Calculated properties

| Compound | Space group | Case | measured | Theory | Calculated E_gap [eV] |
|---|---|---|---|---|---|
| ZrAu8 | I4/mmm | - | - | hybrid DFT (HSE06) | 0.00 |
| ordered SnW₀.₅Mo₀.₅Se₄ | P3m1 | shear strain of +6.75% between the [0001] and [1-100] directions | - | hybrid DFT (HSE06) | 0.00 |
| TiVO₄ | I-4m2 | at the lattice parameters of TiNbO₄ | - | DFT (r2SCAN) | 0.00 |
| CaCd₂S₃ | C2/m | at the lattice parameters of CaMg₂S₃ | - | HSE12 | 3.08 |
| Sr₂SnO₄ | P2₁/c | - | Sr2SnO4 (Cmce): optical gap = 4.6 eV (roughly, at an unstated temperature, by optical absorption) | M08-SO | 6.69 |
| Ba₃FeSn₂O₉ | P-3m1 | at 2.5 GPa | - | hybrid DFT (HSE06) | 0.00 |
| ZnRhF₆ | R-3 | - | - | DFT (r2SCAN) | 0.33 |
| Y₂HfN₂S₂ | I4/mmm | - | - | B3PW91 | 2.05 |